crystal & space group & system & method & remark & result & experiment \\
\hline
Fe2Co2PtNi7 & P4/mmm & - & PBEsol & - & mean density of states in a window of roughly ±0.4 eV centred on E_F 1.128 states/eV per atom; spin polarisation of the electronic states near the Fermi level -41.98 %; largest on-site spin moment 2.752 Bohr magnetons & - \\
monoclinic In2Al(0 0 1) slab & C2/c & thickness t = 8.9 Å & PBEsol+D3(BJ) & doubtful: it includes the strain energy of another functional's geometry & surface energy 0.91 J/m² & - \\
orthorhombic Zr8Al3In & Imm2 & - & N12 & - & computed band gap 0.00 eV & - \\
InGaO3 & Cmc21 & - & HSE06+D3(BJ) & - & computed band gap 3.21 eV & InGaO3 (β-Ga2O3 type, C2/m): band gap 3.3 eV (approximate) \\
orthorhombic BeGeN2(0 1 0) slab & Pna2_1 & thickness t = 8.9 Å & r2SCAN+rVV10 & - & computed band gap 2.82 eV & bulk BeGeN2 (Pmc21): band gap 4.9 eV (powder, diffuse reflectance) \\
WMoSe3Te & Pmm2 & As substituting for Se (site 2 of 3), 1 in 12 & r2SCAN+D3(BJ) & - & a 3.373 Å; lattice constant b 13.13 Å; unit-cell parameter c 5.835 Å; average of the 3 shortest interatomic distances from the doping site 2.524 Å; relative change in mean atomic volume -1.123 % & - \\
NaICl2 & P63/mmc & Se substituting for I, 1 in 8 & vdW-DF2 & - & total magnetization of the cell 1.003 Bohr magnetons; largest on-site spin moment 0.467 Bohr magnetons & - \\
MoFe4 & I4/m & (110) surface, 13.5 Å film & r2SCAN & doubtful & E_vac − E_F 3.82 eV & - \\
rhombohedral BaAu6Si8 & R-3 & - & HSE06 & - & mean density of states in a window of roughly ±0.4 eV centred on E_F 0.289 states/eV per atom & - \\
BaSrTe2 & P4/mmm & (110) surface, 10.2 Å film & rev-vdW-DF2 & - & computed direct band gap 1.733 eV & - \\
Sc4Ge2N & I4/mmm & - & r2SCAN+SOC & - & mean density of states in a window of roughly ±0.4 eV centred on E_F 0.650 states/eV per atom & - \\
K2LiCrF6 & Fm-3m & Zn substituting for Cr, 1 in 4 & r2SCAN & - & computed largest eigenvalue gap in the neighborhood of the Fermi level 3.204 eV; computed HOMO-LUMO energy gap ΔE_HL 0.000 eV & - \\
SrMg2P2 & P-3m1 & (11-20) surface, 12.8 Å film & r2SCAN & - & electron affinity (EA) 2.39 eV & - \\
orthorhombic SrNiO3(0 0 1) slab & Pnma & thickness t = 10.7 Å & r2SCAN & - & E_vac − E_F 6.13 eV & - \\
Ti2GaC MAX phase & P6_3/mmc & Tl_Ga defect, 1 out of 8 & MS-PBEl & - & mean density of states in a window of roughly ±0.4 eV centred on E_F 0.360 states/eV per atom & - \\
TiMo4S8Se2 & - & ultrathin sheet & r2SCAN & doubtful & electron affinity (EA) 5.68 eV & - \\
TiRh8 & - & thin (110)-oriented layer, ~11 Å thick ({100} of the parent cubic lattice), outermost Rh replaced by Pd & vdW-DF2 & - & E_vac − E_F 4.91 eV & - \\
orthorhombic Ba3Ge2Si2 & Immm & neutral Ge_i defect, periodic cell with 35 atoms & r2SCAN & - & mean density of states in a window of roughly ±0.4 eV centred on E_F 0.416 states/eV per atom & - \\
tetragonal Sc2RuSn(1 1 0) slab & P4/mmm & thickness t = 4.5 Å & r2SCAN+SOC & - & E_vac − E_F 3.74 eV & - \\
Co4Ni & - & thin (110)-oriented layer, ~8 Å thick ({210} of the parent cubic lattice), outermost Co replaced by Ru & r2SCAN & - & net magnetic moment μ 1.65 Bohr magnetons per atom & - \\
tetragonal IrCoSi & P4/nmm & - & HSE06 & doubtful: a missing or small moment may come from starting with too little spin, or none & mean density of states in a window of roughly ±0.4 eV centred on E_F 0.512 states/eV per atom & - \\
tetragonal MnAu2Ag & I-4m2 & - & LDA & - & mean density of states in a window of roughly ±0.4 eV centred on E_F 0.429 states/eV per atom; spin polarisation of the electronic states near the Fermi level -34.73 %; largest on-site spin moment 4.123 Bohr magnetons & - \\
Na2NiFeF7 weberite & - & In_Ni defect, 1 out of 4 & PBEsol & not the ground state & computed largest eigenvalue gap in the neighborhood of the Fermi level 0.375 eV; computed HOMO-LUMO energy gap ΔE_HL 0.000 eV & - \\
monoclinic Au3InSbBi(0 1 0) slab & P2_1/m & thickness t = 8.2 Å & GAM & - & mean density of states in a window of roughly ±0.2 eV centred on E_F 0.356 states/eV per atom & - \\